Calculated properties

At the DFT (LDA) level, Ge₂Ga₂Se₅ (P-3m1, no. 164) shows a formation energy per atom of -0.36 eV atom⁻¹.
At the DFT-PBEsol level, TaVO₅ (I4mm, no. 107) shows an a of 5.094 Å, a unit-cell edge length c of 9.160 Å, a theoretical density of 4.358 g/cm^3, an average nearest-neighbor distance of 1.799 Å, a minimum first-shell coordination distance d_min of Ta of 1.877 Å and a first-shell Ta bond distance (max.) of 1.924 Å.
According to GFN1-xTB (tight binding), Ni8GeSi7 (Cm) (-1.6% biaxial strain in the (001) plane) (remark: doubtful: it relaxed to a cell whose proportions differ from the given one's by over 8%) has a volume of 13.7 Å^3/atom.
At the DFT (LDA) level, AlCu (P-6m2, no. 187) (+2% uniaxial strain along [1-100], other dimensions held) shows a density of electronic states g(E) within roughly 0.2 eV on either side of the Fermi level of 0.234 states/eV per atom, an average band velocity magnitude at E_F of 8.306 10⁵ m/s, an E_strain of 2.897 meV/atom and a uniaxial stress (+ tensile, − compressive) of 3.658 GPa.
At the rev-vdW-DF2 level, BN (Fmm2, no. 42) (-1% uniaxial strain along [001]) shows a volume of 8.9 Å^3/atom. Experiment gives unstrained BN (F-43m) a volume of 5.91 Å³/atom (diffraction).
At the DFT-PBEsol level, TiPdSi2 (P21/m) (at 6 GPa) shows a density of electronic states g(E) within roughly 0.2 eV on either side of the Fermi level of 0.326 states/eV per atom.
At the WC level, Rb2PdI6 (Fm-3m) shows a volume of 37.2 Å^3/atom. As measured, it has a volume of 38.87 Å³/atom (diffraction).
According to DFT-PBEsol, YAlO₃ (R-3c, no. 167) (-2.4% uniaxial strain along [0001]) (remark: without LO-TO splitting) has a top zone-centre optical mode of 778 cm⁻¹.